crystal	symmetry	system	method	remark	highest zone-center phonon frequency [cm⁻¹]	experiment
NaYSe2	#166	-	MACE-MPA-0 (machine-learned potential)	without LO-TO splitting	213	-
Ge3C	P3m1	-	GFN1-xTB (tight binding)	without LO-TO splitting	500	-
Ru3PtNi3Ge4	#156	-	MACE-MPA-0 (machine-learned potential)	without LO-TO splitting	272	-
BiSbSeTe2	#160	-	PET-OMat-S+D3(BJ) (machine-learned potential)	without LO-TO splitting	171	-
InGaAlP3	Imm2	-	PET-OMAD-S (machine-learned potential)	without LO-TO splitting	422	-
Ga3PAs2	#44	-2.25% strain along [001], no Poisson relaxation	GFN1-xTB (tight binding)	without LO-TO splitting	321	-
K2Na2OCl2	#139	-	SevenNet-l3i5 (machine-learned potential)	without LO-TO splitting	385	-
Ba3Ca2Bi3	#115	-	MACE-MPA-0 (machine-learned potential)	without LO-TO splitting	142	-
B3N2P	#44	+4.5% shear deformation between [001] and [100]	GFN1-xTB (tight binding)	without LO-TO splitting	992	-
KNaHI	#99	-	WC	without LO-TO splitting	760	-
Lu2C2O7	C2/m	-	SevenNet-l3i5 (machine-learned potential)	without LO-TO splitting	1111	-
WMo	#65	+1.6% strain along [001], no Poisson relaxation	AM05	without LO-TO splitting	243	-
HfTiO4	I-4m2	+2% uniaxial strain along [001]	GGA-PBEsol	without LO-TO splitting	689	-
SrAl4	#139	(100) plane strained biaxially by +1.6%	GGA-PBEsol	without LO-TO splitting	354	-
cadmium(II) sulfide (CdS)	#186	constrained to the CdSe lattice	WC	without LO-TO splitting	259	CdS (F-43m): highest zone-centre phonon 246 cm⁻¹ (film, 4.1 nm, 100 K, in situ resonant Raman)
MgAg2	#71	-	EAM (force field)	doubtful: it relaxed to a cell whose proportions differ from the given one's by over 8%; without LO-TO splitting	264	-